Calculated properties

[optB88-vdW] NiPd5 (Cmmm): magnetization M = 0.31 μB/atom
[DFT (r2SCAN)] Ag2HgSnSe2Te2 (Fmm2) (remark: without LO-TO splitting): highest-frequency Γ mode without LO–TO splitting = 205 cm^-1
[WC] TiNiSi4 (P4/mmm), +1.6% biaxial strain in the (100) plane, other dimensions held: theoretical energy band gap = 0.00 eV
[BEEF-vdW] HfSnO4 (Cmmm), -2.25% biaxial strain in the (100) plane: theoretical energy band gap = 2.45 eV
[DFT-PBEsol] monoclinic ZrMo2O8 (C2/c), uniaxial strain ∥ [001]: -0.75%: energy relative to the unstrained structure = 0.343 meV atom⁻¹, σ_uniaxial (tensile > 0) = -1.141 GPa
[r2SCAN-L] Co2AuCu (P4/mmm): formation enthalpy = 0.21 eV per atom
[HSEsol] Sc4AuGa3 (P4/mmm): electronic DOS in a window of about ±0.2 eV centered on the Fermi energy = 0.459 states/eV per atom
[DFT (r2SCAN)] In3Al2As3Bi2 (R3m): formation enthalpy = -0.23 eV per atom
[DFT (r2SCAN)] ZnGa2STe2Se (P1), (100) biaxial strain, ε = -1.6%: theoretical energy band gap = 1.33 eV
[DFT (r2SCAN)] Sr2GaNbO6 (Fm-3m): D_calc = 5.861 g/cm3, mean distance to the closest neighbouring atom = 2.135 Å, unit cell dimension a = 7.893 Å, ⟨d⟩ from the Ga site to its 6 NNs = 1.971 Å
[Stillinger-Weber (force field)] Zn7S4Se3 (R3m): Hill shear modulus = 31.23 GPa, VRH Young's modulus = 83.29 GPa, stiffness matrix element C11 = 124.4 GPa, stiffness matrix element C12 = 62.93 GPa, stiffness matrix element C13 = 60.13 GPa, stiffness matrix element C33 = 136.6 GPa
[DFT (r2SCAN)] Mo3Ag (Cmmm) (remark: without LO-TO splitting): highest-frequency Γ mode without LO–TO splitting = 251 cm^-1
[DFT (r2SCAN)] NbAgNi4 (F-43m): formation enthalpy = -0.12 eV per atom
[r2SCAN+rVV10] Mo2O2I7Br (P1) (remark: doubtful: this method may have relaxed the cell to another structure than the given one): lowest optical phonon frequency at Γ (imaginary shown as negative) = 47.69 cm^-1
[hybrid DFT (HSE06)] BaCoSO (P21/m): formation enthalpy = -1.94 eV per atom
[DFT (r2SCAN)] Sn2Ge3SiN8 (R3m), -0.75% uniaxial strain along [0001]: unit cell dimension a = 5.954 Å, unit-cell edge length c = 14.63 Å, D_calc = 6.606 g/cm3, mean distance to the closest neighbouring atom = 1.931 Å, distance from tin to the closest atom in its first coordination shell = 2.006 Å, maximum distance from Sn to its first-shell neighbors = 2.137 Å
[DFT (r2SCAN)] InAl2N3 (I-4m2), +1% biaxial strain in the (001) plane: atomic volume = 12.1 A^3/atom
[hybrid DFT (HSE06)] TiN (P63/mmc), NiAs-type input structure: theoretical energy band gap = 0.00 eV [expt.: TiN (rock-salt (B1), Fm-3m): band gap = 0 eV (a metal, no gap)]
[PET-OMAD-S (machine-learned potential)] Cu3InRh2O6 (C2/m): bulk elastic modulus = 159 GPa
[SCAN] PtAl5 (P-3m1), in the NiAl5 lattice: electronic DOS in a window of about ±0.2 eV centered on the Fermi energy = 0.350 states/eV per atom
[DFT-PBEsol] LiThNSe (R-3m), [11-20]–[1-100] shear strain: +2.25%: lowest optical phonon frequency at Γ (imaginary shown as negative) = 82.18 cm^-1
[DD-RSH-CAM] Sr3Sc2Ag2O5Se2 (I4/mmm): theoretical lowest direct bandgap = 2.976 eV [expt.: band gap = 2.4 eV (polycrystal, 295 K, diffuse reflectance)]
[DFT (LDA)] MoIr (Cmmm): electronic DOS in a window of about ±0.2 eV centered on the Fermi energy = 0.826 states/eV per atom, average Fermi velocity = 4.030 10⁵ m/s
[DFT (r2SCAN)] LaIrAl6 (P4/mmm): phonon-limited in-plane resistivity ρ_ab at room temperature = 16.09 uOhm cm, 300 K lattice-scattering resistivity along c = 25.87 uOhm cm, electron-phonon coupling strength λ = 0.339, electron mean free path λ (300 K) = 10.35 nm